Calculations on BaGa2Ge2O8 in P21/c with r2SCAN+rVV10 yield a bulk modulus of 47 GPa. Calculations on LaZnPb in P6₃/mmc with r2SCAN meta-GGA yield a bulk modulus of 59 GPa. Calculations on CrNi₃B₄ in Pm with r2SCAN meta-GGA yield a bulk modulus of 281 GPa. Calculations on NiTi₃S₆ in R3̄ with DFT (PBE) yield a bulk modulus of 72 GPa. Experimentally, LiCoO2 (R-3m) has a bulk modulus of 149 GPa. With r2SCAN+rVV10, we obtain for layered LiCoO₂ in R3̄m a bulk modulus of 169 GPa. With r2SCAN meta-GGA, we obtain for W₃ReSi₈ in P4/mmm a bulk modulus of 237 GPa. With r2SCAN meta-GGA, we obtain for TiV2Si6 in C222 a bulk modulus of 175 GPa. With r2SCAN meta-GGA, we obtain for LuZn₂ in Fd3̄m a bulk modulus of 84 GPa. Calculations on Y3Pd2Zn2Si4 in C2/m with r2SCAN meta-GGA yield a bulk modulus of 112 GPa. Calculations on GdFeB₄ in Cmmm with r2SCAN meta-GGA yield a bulk modulus of 192 GPa. With r2SCAN meta-GGA, we obtain for C15 YRh₂ a bulk modulus of 167 GPa. In the lab, CdCO3 (R-3c) shows a bulk modulus of 98 GPa (powder, 295 K, X-ray P-V data to 7.3 GPa). Calculations on otavite (CdCO₃) in R3̄c with r2SCAN meta-GGA yield a bulk modulus of 107 GPa. With r2SCAN meta-GGA, we obtain for Ni₃Cm₄O₉ in C2/m a bulk modulus of 138 GPa. Calculations on GdYAu in Pnma with r2SCAN meta-GGA yield a bulk modulus of 64 GPa. With r2SCAN meta-GGA, we obtain for tau-MnAl in P4/mmm a bulk modulus of 97 GPa. With r2SCAN+rVV10, we obtain for MgInBr3 in Pnma a bulk modulus of 21 GPa. With r2SCAN+rVV10, we obtain for TlCuCdTe2 in I-4m2 a bulk modulus of 34 GPa. With r2SCAN meta-GGA, we obtain for YbCuP in P6̄2m a bulk modulus of 92 GPa. With r2SCAN meta-GGA, we obtain for NbMoN in P4/nmm a bulk modulus of 304 GPa. With DFT (PBE), we obtain for Ti₃HC₂O₂ in P3̄m1 a bulk modulus of 221 GPa. Calculations on Er3Nb2B10 in P6/mmm with DFT (PBE) yield a bulk modulus of 214 GPa. Calculations on Sr₂ZnSi in R3m with r2SCAN meta-GGA yield a bulk modulus of 30 GPa. Calculations on GdPt₂HgIn₆ in I4/mmm with r2SCAN meta-GGA yield a bulk modulus of 84 GPa. Calculations on Pt2HfGe in P63/mmc with r2SCAN meta-GGA yield a bulk modulus of 196 GPa.